Calculated properties

compound; space group; system; functional; remark; result; measured
intermetallic RhNiAl2; P4/mmm; -; PBE; -; bulk elastic modulus 176 GPa; -
copper cobalt aluminum oxide CuCo2AlO4; C2/m; biaxially strained by -0.75% in the (001) plane; PBEsol; -; "first-shell Al bond distance (max.) 1.851 Å; (001) out-of-plane strain 0.784 %"; -
intermetallic Li2AuSn; F-43m; cell parameters taken from Li2AuGe; PBEsol; -; frequency of the lowest Γ-point optical mode (negative values denote imaginary frequencies) 160.9 cm^-1; -
Ca4P2O; I4/mmm; on the lattice of Ca4As2O; PET-OMat-S (machine-learned potential); -; bulk elastic modulus 51 GPa; -
barium tantalum oxide Ba2Ta2O7; Fd-3m; -; PBE; -; "mass density 7.531 g/cc; average nearest-neighbor distance 2.129 Å; length of lattice vector a 10.97 Å; average of the 2 shortest interatomic distances from the Ba site 2.375 Å"; -
MgPbSSe; R3m; (11-20) plane strained biaxially by -2.4%, remaining dimensions unchanged; PBE; -; conduction-band effective mass 0.27 m0; -
BInN2; P-6m2; -; rev-vdW-DF2; -; average volume per atom 12.8 A^3/atom; -
hexagonal tantalum diboride; -; -; LAK; -; average volume per atom 9.3 A^3/atom; volume 8.81 Å³/atom (diffraction)
MgGeO3 (magnesium metagermanate); C2/m; -; HSE06@PBE; -; computed electronic band gap 4.47 eV; MgGeO3 (Pbca): optical gap 5.68 eV (polycrystal, 295 K, diffuse reflectance)
O7Pb2Sb2; Fd-3m; +2% strain applied along the [110] axis; PBE; -; "strain energy Es 0.328 meV per atom; uniaxial tensile stress (negative in compression) 3.364 GPa"; -
platinum iridium silicide Pt3IrSi4; Pm; biaxially strained by +3% in the (001) plane; PBE; -; "first-shell Pt bond distance (max.) 2.953 Å; (001) out-of-plane strain -2.549 %"; -
wurtzite ZnS; P63mc; -; PBEsol; -; average volume per atom 19.2 A^3/atom; volume 19.81 Å³/atom (diffraction)
CuO (copper monoxide); P63/mmc; -; LDA; doubtful: it relaxed to a cell whose proportions differ from the given one's by over 8%; average volume per atom 11.2 A^3/atom; CuO (C2/c): volume 10.13 Å³/atom (diffraction)
cobalt platinum nickel germanide CoPt2NiGe4; Pm; -; LDA; -; average volume per atom 14.3 A^3/atom; -
hafnium tantalum aluminum carbide HfTaAl3C4; P-6m2; -1.6% strain applied along the [1-100] axis; PBEsol; -; "length of lattice vector a 3.257 Å; unit cell dimension c 21.75 Å; mass density 8.031 g/cc; average nearest-neighbor distance 2.055 Å; shortest Ta–X distance (X in the first shell) 2.212 Å; first-shell Ta bond distance (max.) 2.415 Å"; -
ordered Mg0.5Zn0.5F2; P-421m; biaxially strained by +1% in the (001) plane; PBE; -; (001) out-of-plane strain -0.755 %; -
tetragonal ZrOS; P4/nmm; +1% uniaxial strain along [110]; PW91; -; conduction-band effective mass 0.42 m0; -
PtSiCSn; R3m; -; PBE; doubtful: it includes the strain energy of another functional's geometry; E_f 0.07 eV per atom; -
cesium copper sulfide Cs3CuS; P63/mmc; -; r2SCAN; -; computed electronic band gap 1.95 eV; -
lanthanum bismuth aluminum oxide LaBiAl2O6; R32; biaxially strained by +1.5% in the (0001) plane; PBE; -; (0001) out-of-plane strain -0.703 %; -
strontium yttrium indium selenide Sr2YInSe5; Cmc21; -; r2SCAN; doubtful: it includes the strain energy of another functional's geometry; E_f -1.86 eV per atom; -
barium lanthanum niobium oxide Ba2LaNbO6; Amm2; -; PBE; -; "mass density 5.428 g/cc; average nearest-neighbor distance 2.159 Å; length of lattice vector a 8.352 Å; lattice constant b 6.533 Å; unit cell dimension c 6.755 Å; average of the 6 shortest interatomic distances from the La site 2.397 Å"; -
platinum nickel silicide PtNi3Si4; R3; biaxially strained by -4.5% in the (0001) plane; PBEsol; -; average volume per atom 11.7 A^3/atom; -
ordered Ge0.1Si0.9; I-4m2; -; PBE; -; conduction-band effective mass 0.26 m0; -
ordered TiSe1.5S0.5; -; 2D form, +3% in-plane biaxial strain; PBE+rVV10L; -; ionization potential 6.34 eV; -
C3GePb4; P-4m2; under 2 GPa pressure; rSCAN; -; computed electronic band gap 0.00 eV; -
zirconium titanium nitride ZrTi6N7; R-3m; under 5 GPa pressure; PBE; -; average volume per atom 9.8 A^3/atom; -
Mo2SeTe7Ti2; P3m1; cell parameters taken from W2Mo2SeTe7; rev-vdW-DF2; -; DOS within ~0.4 eV of EF 0.571 states/eV per atom; -
HfTiO4; C2/m; +3% uniaxial strain along [010], other dimensions held; PBEsol; -; "average nearest-neighbor distance 1.946 Å; shortest Ti–X distance (X in the first shell) 1.865 Å; first-shell Ti bond distance (max.) 2.220 Å"; -
BaC2 (barium dicarbide); P6/mmm; -; PBE; -; "DOS within ~0.2 eV of EF 0.256 states/eV per atom; average vF 7.948 10⁵ m/s"; -
L12 MnPt3; Pm-3m; -; PBE; -; "DOS within ~0.2 eV of EF 0.818 states/eV per atom; average vF 4.078 10⁵ m/s; degree of spin polarisation around EF 23.22 %; highest spin moment of any atom 3.811 μ_B"; ordered moment 3.6 μB (for Mn)
CrFeNi2; P4mm; -; MACE-MPA-0 (machine-learned potential); -; average volume per atom 11.3 A^3/atom; -